Crystal & Symmetry & Case & expt. & Theory & Mean atomic volume [Å^3/atom] \\
\hline
L12 Al$_3$Ti & - & -0.5% biaxial strain in the (001) plane & - & EAM (force field) & 16.5 \\
monoclinic As$_4$BaSn$_4$Sr & P2/m & - & - & rVV10 & 30.2 \\
tetragonal CuOSY & P4/nmm & at 5 GPa & - & SevenNet-0+D3(BJ) (machine-learned potential) & 14.2 \\
fcc Au & - & +1.5% biaxial strain in the (111) plane & unstrained Au (Fm-3m): volume = 16.96 Å³/atom (diffraction) & SevenNet-0 (machine-learned potential) & 18.2 \\